r2SCAN meta-GGA run on PtGe (platinum monogermanide) (P213) finished: volume = 16.5 Å³ per atom [experiment: PtGe (Pnma): volume 16.08 Å³/atom (diffraction)]
GGA-PBE run on β-germanium(II) telluride finished: volume = 27.2 Å³ per atom [experiment: volume 27.16 Å³/atom (diffraction)]
DFT-LDA run on ZnSbBiO (P4/nmm), at 3 GPa finished: volume = 19.0 Å³ per atom
GGA-PBE run on CuInTe2 (copper indium ditelluride) (C2/m) finished: volume = 25.2 Å³ per atom [experiment: CuInTe2 (I-42d): volume 29.33 Å³/atom (diffraction)]
PBE+D3(BJ) run on AsSbSe2Te (R3m) finished: volume = 25.7 Å³ per atom
BLYP run on La2NiZnS6 (R-3), 1 GPa finished: volume = 21.5 Å³ per atom
GGA-PBEsol run on TaSiC2 (P3m1) finished: volume = 11.7 Å³ per atom
GGA-PBE run on Zr3Ti3In2C2 (P-4m2) finished: volume = 17.3 Å³ per atom